Simulation summary

| compound | space group | case | theory | remark | result | measured |
|---|---|---|---|---|---|---|
| AgMo | Cmmm | - | MACE-MPA-0 (machine-learned potential) | - | enthalpy of formation 0.50 eV per atom | - |
| BiSbO₄ | Pnna | at 5 GPa | DFT-PBEsol | - | cell volume per atom 13.0 Å^3/atom | BiSbO4 (C2/c) at ambient pressure: volume = 12.86 Å³/atom (293 K, diffraction) |
| Sb2STe2 | - | sheet, +0.75% biaxial strain in its plane | DFT-HSE06 | - | calculated energy gap 1.15 eV | - |
| SnCu₂Ag | F4̄3m | - | DFT-PBEsol | - | D(E) averaged from about 0.2 eV below to about 0.2 eV above EF 0.223 states/eV per atom; mean Fermi speed 11.93 10⁵ m/s | - |
| ZnMgTe₂ | P4̄m2 | +3% biaxial strain in the (001) plane | DFT-PBEsol | - | cell volume per atom 31.3 Å^3/atom | - |
| AlB2-type MgB₂ | - | - | DFT-PBE | - | a 3.076 Å; cell parameter along the c axis 3.514 Å; density 2.648 g cm⁻³; mean NN distance 2.017 Å; min. Mg–1NN distance 2.498 Å; maximum first-shell bond length around magnesium 2.498 Å | a = 3.086, c = 3.528 Å (powder XRD), density = 2.62 g/cm³ (AlB2 type, powder, directly measured) |
| ZrInCN | P4/mmm | - | AM05 | - | D(E) averaged from about 0.2 eV below to about 0.2 eV above EF 0.209 states/eV per atom; mean Fermi speed 7.490 10⁵ m/s | - |
| orthorhombic PtSi | Pnma | - | DFT (LDA) | - | D(E) averaged from about 0.2 eV below to about 0.2 eV above EF 0.229 states/eV per atom | - |
| PtTlCsCl₃Br₃ | R3m | - | DFT (LDA) | - | cell volume per atom 27.0 Å^3/atom | - |
| Sn₅Si₃ | P3m1 | - | GFN1-xTB (tight binding) | - | cell volume per atom 29.1 Å^3/atom | - |
| Sn₃CuO₄ | P4/mmm | - | DFT-PBE | - | density 5.748 g cm⁻³; mean NN distance 2.144 Å; a 3.415 Å; cell parameter along the c axis 11.98 Å; average distance from the Cu site to its 6 nearest neighbors 2.242 Å | - |
| GaAlN2 | Cm | -3.6% biaxial strain in the (100) plane, other dimensions held | GLLB-SC | - | reciprocal of the direction-averaged inverse hole effective mass 0.651 m_e | - |
| Ni₃IrSi₄ | Pm | - | DFT-r2SCAN | - | D(E) averaged from about 0.2 eV below to about 0.2 eV above EF 0.254 states/eV per atom | - |
| SiO₂ | C2/c | +3% uniaxial strain along [001], other dimensions held | BKS (force field) | doubtful: it relaxed to a cell whose proportions differ from the given one's by over 8% | strain energy 2.973 meV/atom; uniaxial stress σ (positive in tension) 2.351 GPa | - |
| wurtzite-derived ZnSiN₂ | - | - | DFT (LDA) | doubtful | reciprocal of the direction-averaged inverse hole effective mass 1.207 m_e | - |
| GaAlB₂N₄ | Amm2 | +2% uniaxial strain along [001] | DFT-PBEsol | - | maximum first-shell bond length around aluminum 1.863 Å; average Poisson strain -0.552 % | - |
| BaCa2Ti3O9 | Cmmm | - | DFT-PBE | - | speed of sound (shear waves, polycrystal) 4.209 km/s; ΘD (elastic) 606.8 K | - |
| MnCs₆Ge₂O₈ | P1̄ | - | PBE+U | - | enthalpy of formation -1.96 eV per atom | - |
| Pt | Fm3̄m | - | EAM (force field) | - | modulus of rigidity (Hill average) 62.13 GPa; VRH Young's modulus 173.6 GPa; C11 341.8 GPa; C12 250.0 GPa; C44 76.08 GPa | shear modulus = 64 GPa (fcc), Young's modulus = 167 GPa (293 K), C11 = 347 GPa (fcc), C12 = 250.7 GPa (fcc, 298 K), C44 = 77 GPa (fcc) |
| TiSrSi₂ | Pmc2₁ | at 4 GPa | DFT-PBE | - | calculated energy gap 0.00 eV | - |
| Sn₂InLiO₆ | Pmm2 | -1% biaxial strain in the (001) plane | DFT-PBEsol | - | strain energy 2.123 meV/atom; average in-plane normal stress (+ tensile, − compressive) -2.257 GPa | - |
| SnGeO₄ | P2/c | +2% biaxial strain in the (001) plane | WC | - | strain energy 8.625 meV/atom; average in-plane normal stress (+ tensile, − compressive) 6.076 GPa | - |
| L12 In₃Y | - | - | DFT-PBEsol | - | cell volume per atom 23.8 Å^3/atom | volume = 24.33 Å³/atom (diffraction) |
| Ti₂LaKO₆ | P4/mmm | -1.5% uniaxial strain along [100] | DFT (LDA) | - | strain energy 2.748 meV/atom; uniaxial stress σ (positive in tension) -4.914 GPa | - |
| CrVP₈ | C2 | - | PET-OMat-S (machine-learned potential) | - | incompressibility 111 GPa | - |
| TaSiCSn | Pmm2 | - | DFT-r2SCAN | - | D(E) averaged from about 0.2 eV below to about 0.2 eV above EF 0.544 states/eV per atom; mean Fermi speed 3.678 10⁵ m/s | - |
| alpha-AlH₃ | - | - | DFT-r2SCAN | - | cell volume per atom 8.3 Å^3/atom | AlH3 (Pnnm): volume = 9.52 Å³/atom (293 K, diffraction) |
| Pt₃ScB | Pm3̄m | - | DFT-PBEsol | - | cell volume per atom 14.9 Å^3/atom | - |
| Ir₃LaGeSi | P6̄m2 | - | DFT-PBEsol | - | D(E) averaged from about 0.4 eV below to about 0.4 eV above EF 0.292 states/eV per atom; total energy with respect to the P6/mmm-ordered phase 9.385 meV/atom | - |
| SnSi4C5 | P3m1 | -1% uniaxial strain along [0001] | WC | - | calculated energy gap 0.91 eV | - |
| CdCePd | P-62m | on the lattice of MgCePd | DFT-r2SCAN | doubtful: the run may have ended in a false, metastable or unconverged electronic or spin state | D(E) averaged from about 0.2 eV below to about 0.2 eV above EF 2.552 states/eV per atom; spin polarisation in the vicinity of the Fermi level 70.49 %; largest local spin magnetic moment μ_spin 0.745 μB | - |
| SnZrSrBaO₆ | F4̄3m | - | rVV10 | - | calculated Eg (direct) 3.903 eV | - |